First-principles data

Crystal	Symmetry	System	Functional	Remark	Result	measured
GeBi2Te4	-	sheet, +2% biaxial strain in its plane	DFT (PBEsol)	-	calculated band gap 0.76 eV	-
CrSi2	P6422	+2.4% uniaxial strain along [0001]	DFT-LDA	-	effective mass of electrons 0.76 m₀	unstrained CrSi2 (C40, P6222): electron mass = 20.2 m_e (density-of-states)
MgZn3O4	P3m1	-1.6% biaxial strain in the (0001) plane	DFT (PBEsol)	-	effective mass of electrons 0.20 m₀	-
WPbSi2O8	Imm2	at 5 GPa	DFT (PBEsol)	-	average volume per atom 10.1 A^3/atom	-
Bi2Sb4Se6Te3	-	nanosheet	r2SCAN meta-GGA	-	ionization potential 5.72 eV	-
Ni2Cu	I4/mmm	-	MACE-MPA-0 (machine-learned potential)	-	average volume per atom 11.3 A^3/atom	-
W2MoTaS8	P3m1	-	GFN1-xTB (tight binding)	-	average volume per atom 17.1 A^3/atom	-
ZnSiPAs	R3m, #160	-	PET-MAD-S 1.6 (machine-learned potential)	-	B_0 72 GPa	-
NbTaCN	P3m1, #156	uniaxial [0001] strain of +2.4%	RPBE	-	density of states N(E) averaged over approximately E_F ± 0.2 eV 0.541 states/eV per atom; mean magnitude of the group velocity on the Fermi surface 3.633 10⁵ m/s	-
alpha-Zr	P6_3/mmc, #194	ε_biax = +3% in the (10-10) plane, all other strains zero	EAM (force field)	without LO-TO splitting	maximum zone-center phonon frequency (no LO-TO splitting) 178 cm-1	-
15R-ZnS	R3m	-	DFT-LDA	-	average volume per atom 18.7 A^3/atom	volume = 19.85 Å³/atom (15-layer polytype, diffraction)
AlGa5N4P2	Cm, #8	(001)-plane biaxial strain: -1%	MACE-MPA-0 (machine-learned potential)	-	average volume per atom 14.0 A^3/atom	-
GeSiO4	Fmmm	at 8 GPa	DFT-LDA	doubtful	orientationally averaged effective hole mass (harmonic average) 1.660 m₀	-
CdCu2	P6_3/mmc, #194	-	PET-OMat-S (machine-learned potential)	-	average volume per atom 14.8 A^3/atom	-
Pt3Co3FeMn	P4mm, #99	-	r2SCAN meta-GGA	-	density of states N(E) averaged over approximately E_F ± 0.2 eV 0.782 states/eV per atom; spin polarization P close to the Fermi level -56.33 %; maximum site-projected spin moment 3.592 μB	-
MgTe	P6_3/mmc, #194	under 8 GPa pressure	DFT-LDA	-	lattice parameter a 4.608 Å; cell length c 5.748 Å; crystallographic density D_x 4.774 g cm⁻³; avg. NN distance r_NN 2.660 Å; minimum first-shell coordination distance d_min of Mg 2.660 Å; first-shell Mg bond distance (max.) 2.874 Å	MgTe (phase not stated) at ambient pressure: density = 3.86 g/cm³ (hexagonal)
Sn2TiZrS8	-	nanosheet	DFT (PBEsol)	-	lattice parameter a 6.193 Å; unit-cell parameter b 7.231 Å; avg. NN distance r_NN 2.463 Å; thickness d from the bottommost to the topmost atom 2.936 Å	-
In5PAs4	I-4m2, #119	-	LAK	-	calculated minimum direct band gap 0.436 eV	-
Pb2Nb2O7	Fd-3m	-0.8% biaxial strain in the (001) plane	PET-OMAD-S (machine-learned potential)	-	elastic strain energy 1.261 meV atom⁻¹; mean biaxial stress (tension positive) -1.866 GPa	-
SnCu2Ag	Pmm2, #25	-	PET-OMat-S (machine-learned potential)	-	average volume per atom 16.3 A^3/atom	-
Sc3BN4	I4/mmm, #139	-	DFT (PBE)	-	average volume per atom 10.6 A^3/atom	-
WNI	-	nanosheet, keeping the WNBr lattice	MS2	doubtful	E_vac − E_F 5.00 eV	-
Ru2BiAsO6	R3, #146	under 3 GPa pressure	MACE-MPA-0 (machine-learned potential)	-	average volume per atom 12.3 A^3/atom	-
Ru2LaKO6	I-42m, #121	(001)-plane biaxial strain: -1.5%	DFT (PBEsol)	-	density of states N(E) averaged over approximately E_F ± 0.2 eV 0.589 states/eV per atom; spin polarization P close to the Fermi level -10.95 %; maximum site-projected spin moment 1.017 μB; elastic strain energy 5.087 meV atom⁻¹; mean biaxial stress (tension positive) -4.559 GPa	-